Simulation summary

2H-GaSb, +2.4% biaxial strain in the (0001) plane by DFT (PBE) -> E_strained − E_unstrained 10.20 meV per atom, mean in-plane stress σ∥ (positive = tensile) 2.165 GPa
SiSe2 (space group I-42d, no. 122) by DFT (PBE) -> incompressibility 19 GPa
KCrO2 (space group C2/m, no. 12), +1% biaxial strain in the (100) plane by DFT (PBEsol) -> net magnetization 0.00 μB/atom
YScAlN3 (space group P3m1, no. 156) by PET-OMat-S (machine-learned potential) -> Hill-averaged shear modulus GH 105.7 GPa, Hill-averaged Young's modulus 266.5 GPa, elastic stiffness coefficient c11 342.2 GPa, elastic stiffness coefficient c12 127.2 GPa, elastic stiffness coefficient c13 82.78 GPa, elastic stiffness coefficient c33 400.4 GPa
CuBiTe2 (space group R3m, no. 160) by DFT (PBEsol) -> lattice constant a 4.339 angstrom, c 23.19 angstrom, density 6.954 g/cm³, average nearest-neighbor distance ⟨dNN⟩ 2.683 angstrom
ScIn3O6 (space group R3, no. 146), +3% biaxial strain in the (0001) plane by PET-OMat-S (machine-learned potential) -> E_strained − E_unstrained 20.75 meV per atom, mean in-plane stress σ∥ (positive = tensile) 8.425 GPa
Nb2W5 (space group C2/m, no. 12), -1% uniaxial strain along [100] by MACE-MPA-0 (machine-learned potential) -> volume 16.6 Å³ per atom
Sn3Si2C (space group I-4m2, no. 119) by SevenNet-l3i5 (machine-learned potential) (remark: without LO-TO splitting) -> top zone-centre optical mode 427 1/cm
SnC7 (space group Cm, no. 8) by DFT-LDA -> volume 10.0 Å³ per atom
CdSn5O6 (space group Cm, no. 8), at 10 GPa by MACE-MPA-0+D3(BJ) (machine-learned potential) -> volume 14.8 Å³ per atom
TeSe5 (space group P1, no. 1), -3% uniaxial strain along [001] by DFT (PBEsol) -> longest Se–X distance (X = first-shell neighbor) 2.645 angstrom, mean transverse normal strain 1.302 %
wurtzite AlP (space group P63mc), -2% uniaxial strain along [1-100] by PBE0 -> computed energy gap 3.16 eV; vs lab value: unstrained AlP (F-43m): band gap 2.45 eV (300 K)
BaPbTi2O6 (space group Amm2), +1.5% biaxial strain in the (001) plane by DFT (PBE) -> computed minimum direct band gap 2.490 eV
VW2NbS8 (space group P3m1), +0.75% biaxial strain in the (0001) plane by PBE+D3(BJ) -> largest atomic spin magnetic moment 0.793 μB, E_strained − E_unstrained 1.493 meV per atom, mean in-plane stress σ∥ (positive = tensile) 1.982 GPa
Tl2As2SnS6 (space group P-3) by DFT (PBE) -> computed energy gap 0.97 eV; vs lab value: band gap 1.68 eV (powder, diffuse reflectance)
Ta2NbVO10 (space group Amm2, no. 38) by DFT (PBE) (remark: doubtful) -> electron effective mass m* 1.33 m_e